Computed values

We ran GGA-PBEsol on Nb3WNi4Si4 in Pm (-1.6% biaxial strain in the (001) plane) and found that its cell parameter a is 6.048 Å, its unit-cell parameter b is 3.572 Å, its lattice constant c is 7.116 Å, its ρ is 8.747 g/cm^3, its avg. NN distance r_NN is 2.372 Å and its minimum distance from Nb to its nearest neighbors is 2.590 Å. When TaWCrC in P-3m1 is calculated with LDA, the cell parameter a is 2.974 Å, the lattice constant c is 13.12 Å, the ρ is 14.17 g/cm^3, the avg. NN distance r_NN is 2.251 Å, the minimum distance from Cr to its nearest neighbors is 2.596 Å and the maximum distance from Cr to its first-shell neighbors is 2.974 Å. When CuGaSe₂ (copper gallium selenide) in P6₃/mmc, no. 194 (-3% biaxial strain in the (0001) plane) is calculated with GGA-PBEsol, the cell parameter a is 3.675 Å, the lattice constant c is 14.63 Å, the ρ is 5.651 g/cm^3, the avg. NN distance r_NN is 2.322 Å, the minimum distance from Ga to its nearest neighbors is 2.549 Å and the maximum distance from Ga to its first-shell neighbors is 2.549 Å. When unstrained CuGaSe2 (chalcopyrite, I-42d) is measured, the density is 5.57 g/cm³ (X-ray density, X-ray diffraction). When rock-salt NaCl in Fm-3m (at 1 GPa) is calculated with r²SCAN, the cell parameter a is 5.525 Å, the ρ is 2.302 g/cm^3, the avg. NN distance r_NN is 2.762 Å, the minimum distance from Na to its nearest neighbors is 2.762 Å, the maximum distance from Na to its first-shell neighbors is 2.762 Å and the volume change is -3.245 %. As measured, NaCl (Fm-3m) at ambient pressure has a = 5.63 Å (X-ray diffraction) and a density of 2.165 g/cm³ (printed as relative density). When Sc4AlInN6 in C2/m is calculated with GGA-PBE, the cell parameter a is 16.31 Å, the unit-cell parameter b is 3.185 Å, the lattice constant c is 5.521 Å, the ρ is 4.984 g/cm^3, the avg. NN distance r_NN is 2.194 Å and the ∠(a, c) of the conventional cell is 109.5 degrees. We ran r²SCAN on ilmenite-type MnSnO₃ in R3̄, no. 148 (-0.75% biaxial strain in the (0001) plane) and found that its cell parameter a is 5.329 Å, its lattice constant c is 14.61 Å, its ρ is 6.146 g/cm^3, its avg. NN distance r_NN is 2.056 Å, its minimum distance from Mn to its nearest neighbors is 2.112 Å and its maximum distance from Mn to its first-shell neighbors is 2.318 Å. In the lab, unstrained MnSnO3 (R-3) shows a = 5.359, c = 14.505 Å (diffraction). When Hf₂ZrTiO₈ (hafnium zirconium titanium oxide) in I4̄2m, no. 121 is calculated with r²SCAN, the cell parameter a is 5.010 Å, the lattice constant c is 10.41 Å, the ρ is 7.932 g/cm^3, the avg. NN distance r_NN is 1.972 Å, the minimum distance from Ti to its nearest neighbors is 1.856 Å and the maximum distance from Ti to its first-shell neighbors is 1.856 Å. We ran GGA-PBEsol on YTaO₄ (yttrium tantalum oxide) in P4̄m2, no. 115 (at 10 GPa) and found that its cell parameter a is 3.505 Å, its lattice constant c is 5.215 Å, its ρ is 8.655 g/cm^3, its avg. NN distance r_NN is 2.086 Å, its minimum distance from O to its nearest neighbors is 2.014 Å and its maximum distance from O to its first-shell neighbors is 2.503 Å. In experiments on YTaO4 (phase not stated) at ambient pressure, the density is 7.5 g/cm³ (Nb-activated phosphor). We ran GGA-PBEsol on MnHgTe₂ (manganese mercury telluride) in R3m, no. 160 (remark: not the ground state) and found that its cell parameter a is 4.529 Å, its lattice constant c is 21.76 Å, its ρ is 6.583 g/cm^3 and its avg. NN distance r_NN is 2.717 Å. When Co₂NiSn₂S₂ (cobalt nickel tin sulfide) in C2/m, no. 12 (-0.75% biaxial strain in the (001) plane) is calculated with GGA-PBE, the cell parameter a is 9.242 Å, the unit-cell parameter b is 5.427 Å, the lattice constant c is 5.442 Å, the ρ is 7.091 g/cm^3, the avg. NN distance r_NN is 2.323 Å and the minimum distance from Co to its nearest neighbors is 2.178 Å. When Nb₃Co₃SnGeSi₂ in Pm, no. 6 is calculated with r²SCAN, the cell parameter a is 6.153 Å, the unit-cell parameter b is 3.596 Å, the lattice constant c is 6.993 Å, the ρ is 7.547 g/cm^3, the avg. NN distance r_NN is 2.382 Å and the ∠(a, c) of the conventional cell is 91.15 degrees. We ran GGA-PBEsol on ordered Hf₀.₇₅Zr₀.₂₅O₂ in Cmmm, no. 65 and found that its cell parameter a is 7.116 Å, its unit-cell parameter b is 10.06 Å, its lattice constant c is 3.558 Å, its ρ is 9.837 g/cm^3 and its avg. NN distance r_NN is 2.174 Å. When WPtS₄ (tungsten platinum sulfide) in P6̄m2, no. 187 (+1% biaxial strain in the (0001) plane) is calculated with PBE+D3(BJ), the cell parameter a is 3.278 Å, the lattice constant c is 11.79 Å, the ρ is 7.675 g/cm^3, the avg. NN distance r_NN is 2.425 Å, the minimum distance from W to its nearest neighbors is 2.436 Å and the maximum distance from W to its first-shell neighbors is 2.436 Å. We ran GGA-PBE on Zr3Ta3Ga4 in Amm2 (+0.8% biaxial strain in the (001) plane) and found that its cell parameter a is 3.569 Å, its unit-cell parameter b is 10.19 Å, its lattice constant c is 10.13 Å, its ρ is 9.868 g/cm^3, its avg. NN distance r_NN is 2.651 Å and its minimum distance from Ga to its nearest neighbors is 2.479 Å. When PtCoNi₂Ge₂Si₂ in Pm, no. 6 (-1.5% biaxial strain in the (010) plane) is calculated with GGA-PBEsol, the cell parameter a is 5.202 Å, the unit-cell parameter b is 3.484 Å, the lattice constant c is 5.730 Å, the ρ is 9.159 g/cm^3, the avg. NN distance r_NN is 2.305 Å and the minimum distance from Ni to its nearest neighbors is 2.264 Å. When InBr in Cmcm is calculated with rev-vdW-DF2, the cell parameter a is 4.509 Å, the unit-cell parameter b is 12.34 Å, the lattice constant c is 4.629 Å, the ρ is 5.021 g/cm^3, the avg. NN distance r_NN is 3.034 Å and the minimum distance from In to its nearest neighbors is 3.034 Å. As measured, it has a = 4.46, b = 12.39, c = 4.73 Å (diffraction, on the paper's own axes) and a density of 4.96 g/cm³ (orthorhombic, 298 K).